First-principles data

Fe3InO6 in #146, neutral iron-on-indium antisite defect, supercell of 40 atoms
functional: DFT (PBEsol)
DOS within ~0.4 eV of E_F: 0.703 states/eV per atom
spin polarization ratio near the Fermi energy: -64.43 %
total spin magnetic moment of the cell: 33 μ_B
highest spin magnetic moment among all atomic sites: 3.496 μ_B

NaLaW2O8 in C2, neutral W vacancy (site 1 of 2), 24-atom cell, from the pure elements
functional: MS2
remark: doubtful: it includes the strain energy of another functional's geometry
E_form: 11.19 eV

InGa4PSb4 in Cm, (010) surface, 4.3 Å film
functional: DFT (PBEsol)
surface energy σ: 0.45 J m-2

Al12ZrHf3 in #38
functional: SCAN
remark: doubtful: it includes the strain energy of another functional's geometry
heat of formation: -0.44 eV/atom

rhombohedral germanium(II) telluride(11-20) slab, film thickness 12.7 Å
functional: DFT (PBEsol)
computed energy gap: 0.67 eV
experimental value: bulk GeTe (R3m): optical gap = 0.8 eV (crystalline, approximate absorption edge, probably Burstein-shifted above the true gap)

VHfH4 in #166, neutral hafnium-on-vanadium antisite defect, supercell of 24 atoms
functional: DFT (PBE)
spin polarization ratio near the Fermi energy: 5.26 %

BiCu in #194
functional: PBE+D3
V/N: 21.5 Å^3/atom

Pt8GeSi3 in #10, neutral silicon vacancy defect (site 1 of 2), 24 atoms per supercell, pure elements as reference
functional: DFT (PBEsol)
E_form: 3.01 eV

ilmenite-type lithium metaniobate
functional: SevenNet-l3i5 (machine-learned potential)
heat of formation: -2.46 eV/atom
experimental value: LiNbO3 (rhombohedral, R3c): formation enthalpy = -1342 kJ/mol (powder, 298 K, oxide melt solution calorimetry with thermochemical cycle)

elemental iron(1 1 1) slab in #225, film thickness 9.8 Å
functional: CHGNet 0.3.0 (machine-learned potential)
surface energy σ: 1.28 J m-2
experimental value: Fe (phase not stated): mean surface energy = 2 J/m² (high temperature, creep of wires)

Pb3Si3N8 in #5
functional: PET-MAD-S 1.6 (machine-learned potential)
heat of formation: 0.02 eV/atom

B2 AgLi(1 1 0) slab, film thickness 17.6 Å
functional: PET-OMat-S (machine-learned potential)
surface energy σ: 0.59 J m-2

TiNbAl6 in Cmmm, Sn substituting for Al (site 2 of 3), 16.7% Sn
functional: DFT (PBE)
lattice parameter a: 5.550 Å
b-axis lattice constant: 8.740 Å
lattice constant c: 5.556 Å
mean distance between the dopant and its 12 nearest neighbours: 2.894 Å
volume change per atom: 5.337 %

rutile-type chromium(IV) oxide(1 0 0) slab, film thickness 8.9 Å
functional: vdW-DF-cx
DOS within ~0.2 eV of E_F: 0.377 states/eV per atom
spin polarization ratio near the Fermi energy: 99.98 %
highest spin magnetic moment among all atomic sites: 2.204 μ_B

Al2InP2As in #156
functional: DFT (PBEsol)
computed largest gap near E_F: 1.280 eV
computed E_gap (HOMO-LUMO): 1.280 eV

NiCoV2Si2 in #160
functional: LAK
remark: doubtful
DOS within ~0.4 eV of E_F: 0.587 states/eV per atom
spin polarization ratio near the Fermi energy: 79.40 %

B31 nickel monosilicide(0 0 1) slab, film thickness 8.4 Å
functional: DFT (PBE)
surface energy σ: 1.84 J m-2

ZrHfS4 in #14
functional: PET-OMat-S (machine-learned potential)
V/N: 22.5 Å^3/atom

SnCdS3(11-20) slab in #148, film thickness 6.6 Å
functional: DFT (PBEsol)
EA: 4.75 eV

2H-stannic sulfide in #164, sulfur-site chlorine, doped at 1 in 18, biaxially strained by +1.6% in the (0001) plane
functional: PBE+D3(BJ)
lattice parameter a: 3.728 Å
lattice constant c: 5.781 Å
mean distance between the dopant and its 3 nearest neighbours: 2.779 Å
volume change per atom: 1.152 %

rutile hafnium(IV) oxide in #136, oxygen-site nitrogen, 12.5% N-doped
functional: DFT (PBEsol)
remark: doubtful
highest spin magnetic moment among all atomic sites: 0.603 μ_B

hcp metallic silver(0001) slab in #194, film thickness 4.7 Å
functional: DFT (LDA)
DOS within ~0.2 eV of E_F: 0.303 states/eV per atom

TeSe in C2, neutral H interstitial, 36-atom cell, Se-rich
functional: DFT (PBE)
remark: doubtful
E_form: 0.77 eV

CuNiCoRu in #119
functional: SevenNet-0 (machine-learned potential)
V/N: 11.9 Å^3/atom